| crystal | space group | system | expt. | method | result |
|---|---|---|---|---|---|
| hexagonal cesium cadmium bromide | - | Hg dopant on a Cd site (Hg_{Cd}), sublattice concentration 1/12 | undoped CsCdBr3 (P63/mmc): optical gap = 4.1 eV (experimental value quoted from earlier work) | HSE06 | theoretical widest gap near the Fermi level 3.659 eV; theoretical gap between filled and empty levels 3.659 eV |
| Zn3Se2Te | Cc | (010) surface, 12.3 Å film | - | HSE06 | electron affinity 3.51 eV |